Simulation summary

We ran DFT-HSE06 on chalcopyrite ZnSiAs<sub>2</sub> [I-42d, tetragonal] and found that its calculated band gap is 1.8 eV. In the lab, it shows a band gap of 1.7 eV. We ran DFT-r2SCAN on V<sub>2</sub>RaN<sub>4</sub> [I4/mmm, tetragonal] and found that its volume is 15 Å³ per atom. We ran DFT-r2SCAN on Li3Au3GeBi2 [Imm2] and found that its least plasma energy over polarisations is 3.90 eV, its share of sunlight that a flat surface absorbs is 35 %, its plasmonic quality −ε1/ε2 at 633 nm is 1.27, its reflectance at 633 nm is 71 %, its transmittance of daylight through a film 10 nm thick is 53 % and its contrast of the reflectance between polarisations at 633 nm is 4 points. We ran DD-r2SCANH with spin-orbit coupling on SnPbNa<sub>2</sub>F<sub>6</sub> [R3, rhombohedral] and found that its excess of the least direct gap over the band gap by DD-r2SCANH is 0.00 eV. We ran DFT-PBEsol on Li4MgSb [P6/mmm] and found that its density is 2.62 g/cm³ and its states at Fermi level is 0.18 per eV per atom. We ran DFT-r2SCAN on Be4IBrF6 [Cm] and found that its formation energy is -2.8 eV per atom. We ran DFT-HSE06 on SrTiCl6 [P1] and found that its calculated band gap is 3.4 eV. When Ga<sub>3</sub>Pd<sub>2</sub>La [P6/mmm, hexagonal] is calculated with r2SCAN+rVV10, the highest plasma frequency of any direction is 5.92 eV and the difference between the highest and the lowest plasma frequency is 1.03 eV. When BiAgO<sub>3</sub> [R-3c, rhombohedral] is calculated with DFT-r2SCAN, the volume is 14 Å³ per atom. Experimentally, BiAgO3 (R-3) has a volume of 14.81 Å³/atom (diffraction). When NbO<sub>2</sub>F [Cc, monoclinic] is calculated with DFT-r2SCAN, the magnetic moment is 0.0 μB per atom. We ran r2SCAN, of the electrons alone, at long wavelengths on CsTl(NO3)2 [R3m] and found that its refractive index is 1.598 and its birefringence is 0.229. We ran DFT-r2SCAN on Be<sub>3</sub>Cu [I4/mmm, tetragonal] and found that its density is 4.28 g/cm³, its cohesive energy is 3.88 eV/atom and its states at Fermi level is 0.156 per eV per atom. When CoTiAs<sub>2</sub> [P-3m1, trigonal] is calculated with DFT-r2SCAN, the formation energy is -0.6 eV per atom. We ran a calculation of effective masses (r2SCAN on HSE06+D3's structure, without spin-orbit coupling) on tetragonal scheelite ReTlO<sub>4</sub> and found that its mean hole mass is 1.85 mₑ, its hole mass in the lightest direction is 1.56 mₑ, its hole mass in the heaviest direction is 2.99 mₑ, its density-of-states mass of the holes is 5.77 mₑ, its holes' distance to the next band at their edge is 0.70 eV and its holes' least distance to the next band, among the states near their edge is 0.31 eV. We ran DFT-r2SCAN on GaSbO<sub>4</sub> [I4<sub>1</sub>md, tetragonal] and found that its formation energy is -1.8 eV per atom. We ran GW (G0W0@r2SCAN) on Ca(SCN)2 [P-421m] (start: r²SCAN) and found that its calculated band gap is 5.8 eV. We ran DFT-r2SCAN on Fe3V3AsTe3 [R3m] and found that its formation energy is -0.2 eV per atom. When Bi2Se3 [Cm] is calculated with DFT-HSE06, the calculated least direct gap is 0.83 eV. When Bi2Se3 (rhombohedral, R-3m) is measured, the band gap is 0.3 eV (single crystal). We ran DFT-r2SCAN on Ba8HfSn7O24 [P4/mmm] and found that its magnetic moment is 0.0 μB per atom. We ran G0W0 with spin-orbit coupling on In<sub>2</sub>MgSe<sub>4</sub> [R-3m, rhombohedral] and found that its calculated band gap is 1.6 eV. We ran r2SCAN+U on Tl3Mn5O14 [R-3m] and found that its formation energy is -1.5 eV per atom. We ran DFT-r2SCAN on LiTlI [P4/nmm] and found that its formation energy is -0.8 eV per atom. We ran DFT-r2SCAN on Zn2GeSe4 [I-4] and found that its magnetic moment is 0.0 μB per atom. We ran r2SCAN, quasi-harmonic to first order on OsDyB<sub>2</sub> [Pnma, orthorhombic] and found that its mean linear thermal expansion at 300 K by r2SCAN is 6.6 10⁻⁶/K, its mean linear thermal expansion from 300 to 1000 K by r2SCAN is 7.8 10⁻⁶/K, its mean Grüneisen parameter at 300 K by r2SCAN is 1.62 and its thermal pressure coefficient at 300 K by r2SCAN is 4.24 MPa/K. When Tl2MoO4 [C2] is calculated with DFT-r2SCAN, the density is 6.91 g/cm³, the energy above competing phases is -85 meV/atom and the cohesive energy is 4.70 eV/atom. We ran DFT-HSE06 on HfTiBr4 [Pmmn] and found that its calculated least direct gap is 1.03 eV. We ran DFT-r2SCAN on Ti<sub>2</sub>Nd<sub>2</sub>O<sub>7</sub> pyrochlore and found that its volume is 13 Å³ per atom. In the lab, Ti2Nd2O7 (P21) shows a volume of 12.26 Å³/atom (293 K, diffraction). We ran DFT-r2SCAN on TaO<sub>5</sub>As [P4/n, tetragonal] (remark: without LO-TO splitting) and found that its highest zone-center phonon is 990 cm⁻¹. We ran DFT-HSE06 on PdIBr [P2<sub>1</sub>/c, monoclinic] and found that its calculated band gap is 1.8 eV. When Sm<sub>2</sub>SiO<sub>4</sub>Te [P2<sub>1</sub>/c, monoclinic] is calculated with DFT-r2SCAN (remark: 4f moments left out), the magnetic moment is 0.0 μB per atom. We ran r2SCAN+rVV10 on HfGe<sub>2</sub>Te<sub>5</sub> [Cmcm, orthorhombic] and found that its density is 6.60 g/cm³, its energy above competing phases is 33 meV/atom and its cohesive energy is 3.80 eV/atom. We ran DFT-r2SCAN on ilmenite-type TiZnO<sub>3</sub> and found that its magnetic moment is 0.0 μB per atom.